{"compound": "trigonal In₂AuCl₃", "space_group": "P3̄m1", "method": "DFT-PBEsol", "average electron effective mass [m_0]": 0.30}
{"compound": "tetragonal CdSnO₂", "space_group": "P4mm", "method": "rev-vdW-DF2", "remark": "doubtful", "density [g/cc]": 6.275, "lattice parameter c [Å]": 4.411}
{"compound": "monoclinic BaSb₂", "space_group": "P2₁/m", "system": "+1.5% uniaxial strain parallel to [010]", "method": "DFT-PBE", "E(ε) − E(0) [meV/atom]": 1.323, "uniaxial stress σ (positive in tension) [GPa]": 0.739}
{"compound": "monoclinic HfTaSi₂O₈", "space_group": "C2/m", "method": "PBE+D3(BJ)", "volume per atom [Å^3/atom]": 12.4}
{"compound": "L12 PtCu₃", "method": "DFT-PBE", "N(E) within ~0.2 eV of EF [states/eV per atom]": 0.435, "average Fermi velocity [10⁵ m/s]": 6.007}
{"compound": "alpha-SnO", "space_group": "P4/nmm", "system": "-1.6% biaxial strain in the (001) plane", "method": "revPBE+D3(BJ)", "N(E) within ~0.2 eV of EF [states/eV per atom]": 0.065, "E(ε) − E(0) [meV/atom]": 4.816, "direction-averaged in-plane stress σip (positive for tension) [GPa]": -2.700}
{"compound": "cubic cesium lead triiodide", "space_group": "Pm3̄m", "system": "same cell size and shape as RbPbI₃", "method": "GW (G0W0@PBE)", "calculated bandgap energy [eV]": 1.88}
{"compound": "WMoAl10", "space_group": "P312", "method": "optB88-vdW", "N(E) within ~0.4 eV of EF [states/eV per atom]": 0.180}
{"compound": "monoclinic HfPtSe₄", "space_group": "P2/m", "system": "biaxially strained by -3% in the (100) plane", "method": "PBE+D3(BJ)", "E(ε) − E(0) [meV/atom]": 15.05, "direction-averaged in-plane stress σip (positive for tension) [GPa]": -3.511}
{"compound": "tetragonal Pt₆GeSb", "space_group": "I4mm", "method": "DFT (LDA)", "N(E) within ~0.2 eV of EF [states/eV per atom]": 0.686}
{"compound": "cubic copper(I) oxide", "space_group": "Pn3̄m", "system": "biaxially strained by +1.6% in the (110) plane", "method": "DFT-PBE", "E(ε) − E(0) [meV/atom]": 0.933, "direction-averaged in-plane stress σip (positive for tension) [GPa]": 0.754}
{"compound": "AsSbSTe₂", "system": "two-dimensional (2D) nanosheet, strained +1.6% along both in-plane axes", "method": "DFT (LDA)", "E(ε) − E(0) [meV/atom]": 4.172, "mean normal membrane stress (tension positive) [N/m]": 1.507}
{"compound": "orthorhombic HfVO₄", "space_group": "Cmmm", "method": "BLYP", "magnetic moment per atom [μ_B/atom]": 0.17}
{"compound": "Ga3AlAs4", "space_group": "P3m1", "observed": "Ga0.75Al0.25As (alloy, F-43m): band gap 1.81 eV (film, 300 K, direct, reflectivity)", "method": "HSE06@PBE", "calculated bandgap energy [eV]": 1.11}
{"compound": "ordered TiSe₁.₅S₀.₅", "system": "two-dimensional (2D) nanosheet", "method": "DFT-r2SCAN", "ionization energy [eV]": 6.60}
{"compound": "monoclinic CuIn₂Al₃O₈", "space_group": "Cm", "system": "biaxially strained by -0.8% in the (001) plane", "method": "DFT-PBE", "maximum spin magnetic moment on a single atom [Bohr magnetons]": 0.080, "E(ε) − E(0) [meV/atom]": 1.108, "direction-averaged in-plane stress σip (positive for tension) [GPa]": -1.937}
{"compound": "monoclinic ordered Ga₁.₅Al₀.₅O₃", "space_group": "Cm", "system": "+1% uniaxial strain parallel to [010]", "method": "PET-MAD-S 1.6+D3(BJ) (machine-learned potential)", "E(ε) − E(0) [meV/atom]": 0.894, "uniaxial stress σ (positive in tension) [GPa]": 2.857}
{"compound": "rhombohedral Cu₃NbSe₃S", "space_group": "R3m", "system": "biaxially strained by +1% in the (112̄0) plane", "method": "RPBE", "calculated bandgap energy [eV]": 1.38}
{"compound": "RbLi2CrO3", "space_group": "Cmcm", "method": "DFT-r2SCAN", "maximum spin magnetic moment on a single atom [Bohr magnetons]": 2.890}
{"compound": "α-Sn", "space_group": "Fd-3m", "observed": "Sn (alpha-Sn, diamond structure, Fd-3m): highest zone-centre phonon 197 cm⁻¹ (film, Raman spectroscopy)", "method": "DFT-PBE", "remark": "without LO-TO splitting", "highest optical phonon frequency at Γ [cm^-1]": 175}
{"compound": "tetragonal Cs₃ZnBr₅", "space_group": "I4/mcm", "method": "DFT-PBEsol", "average electron effective mass [m_0]": 0.37}
{"compound": "monoclinic ordered Si₂.₅Ge₀.₅N₄", "space_group": "Cc", "system": "-2.4% uniaxial strain parallel to [100]", "method": "HSE06@PBE", "calculated bandgap energy [eV]": 5.87}
{"compound": "T2-phase sodium niobium oxide", "system": "biaxially strained by +1% in the (100) plane", "observed": "unstrained NaNbO3 (Pbcm): smallest direct gap 4.45 eV (295 K, spectroscopic ellipsometry)", "method": "HSE06@PBE", "calculated Eg^dir [eV]": 3.872}
{"compound": "ringwoodite (magnesium orthosilicate)", "system": "-1% uniaxial strain parallel to [001]", "observed": "unstrained Mg2SiO4 (Fd-3m): volume 9.36 Å³/atom (diffraction)", "method": "rigid-ion Morse (force field)", "volume per atom [Å^3/atom]": 9.6}